compound & symmetry & case & theory & remark & ionization energy [eV] & experimental value \\
\hline
TiGe2O6 (001) & C2/c & thickness t = 7.9 Å & HSE & doubtful: the result may have an error that comes from the set-up or the analysis & 7.65 & - \\
WMoS2Te2 & Cm & 2D sheet, 2L & HSE06@PBE & - & 5.10 & - \\
MnSbS2Br (010) & C2/m & thickness t = 7.6 Å & GGA-PBE & - & 5.15 & - \\
LuF3 (11-20) & P-3m1 & thickness t = 7.7 Å & PW91 & - & 8.30 & - \\
tetragonal γ-LiAlO2 (001) & - & thickness t = 9.4 Å & LDA & - & 6.63 & - \\
PtS2 & - & neutral S-on-Pt antisite in a sheet, +2% in-plane biaxial strain, 36-atom supercell & GGA-PBEsol & - & 5.60 & - \\
rock-salt KCl & Fm-3m & (001) surface, 12.5 Å film & GGA-PBEsol & - & 6.25 & KCl (Fm-3m): ionisation energy 8.72 eV (photoelectric threshold) \\
Ga2AlAs2Sb & Pmn21 & (100) surface, 8.2 Å film & HSE06@PBE & - & 5.26 & - \\
zinc-blende InP (110) & F-43m & thickness t = 12.5 Å & vdW-DF2 & - & 5.38 & ionisation energy 5.69 eV ((110) face, photoelectric threshold) \\
GeSiO4 (010) & Cmmm & thickness t = 6.1 Å & HSE06@PBE & - & 9.35 & - \\
beta-Ga2O3 (100) & C2/m & thickness t = 17.9 Å & GGA-PBE & - & 7.02 & - \\
AuInTe2 (11-20) & P3m1 & thickness t = 6.8 Å & GGA-PBEsol & - & 5.08 & - \\
wurtzite CdSe (10-10) & P63mc & thickness t = 15.2 Å & GGA-PBE & - & 5.69 & CdSe (P63mc): ionisation energy 6.6 eV (photoemission threshold) \\
β-SnF2 (001) & - & thickness t = 16.5 Å & HSE06@PBE & doubtful: the cells may differ in a second way, such as a distortion that only some of them made, so their differences needn't come from the stated change & 6.32 & - \\
2H-WS2 & P63/mmc & 2D sheet, 2L & rev-vdW-DF2 & - & 5.55 & WS2 (R3m): ionisation energy 5.74 eV (film, 1 layer) \\
BAlN2 & - & thin (11-20)-oriented layer, ~9 Å thick, indexed on the ordered crystal's axes & optB88-vdW & - & 5.33 & - \\
Al3As2Sb (11-20) & P3m1 & thickness t = 6.3 Å & HSE06@PBE & - & 5.50 & - \\
KGaF4 (100) & I-4m2 & thickness t = 3.7 Å & GGA-PBEsol & - & 7.88 & - \\
AlAs & - & (10-10) film, about 14 Å thick, with P for the outermost As & HSE & - & 5.96 & - \\
HfO2 (100) & P42/nmc & thickness t = 3.6 Å & HSE06@PBE & - & 7.34 & - \\
1T-Sc2CCl2 & P-3m1 & 2D sheet, 3L & r²SCAN & - & 6.13 & - \\
thortveitite-type In2Si2O7 (110) & - & thickness t = 10.3 Å & PBE+D3(BJ) & - & 7.39 & - \\
Cd3HgTe4 (010) & Cm & thickness t = 11.5 Å & GGA-PBEsol & - & 5.23 & - \\
CdZnSe2 (11-20) & R3m & thickness t = 8.4 Å & HSE06@PBE & - & 6.35 & - \\
CaC2-type SrC2 (110) & - & thickness t = 8.7 Å & HSE06@PBE & - & 5.50 & - \\
cuprite (Cu2O) & - & (111) surface plane, thickness t = 4.9 Å & GGA-PBEsol & - & 5.25 & ionisation energy 5.78 eV ((111) face, 90 K, 6 eV laser photoemission) \\
BiSbSeTe2 & P21/m & 2D sheet, 1 layer thick & SCAN & - & 5.23 & - \\
3R-MoSSe & - & 2D sheet, 2L & PBE+D3(BJ) & doubtful & 4.47 & - \\
orthorhombic ZnGeN2 & Pna21 & (100) surface, 8.2 Å film & revPBE+D3(BJ) & - & 5.41 & - \\
B1 MgSe (001) & - & thickness t = 13.6 Å & GGA-PBE & - & 5.28 & - \\
Sb2Te3 & R-3m & 2D sheet, 2L & HSE & - & 4.82 & - \\
HfSiO4 & I41/amd & (110) surface, 4.7 Å film & GGA-PBE & - & 7.82 & - \\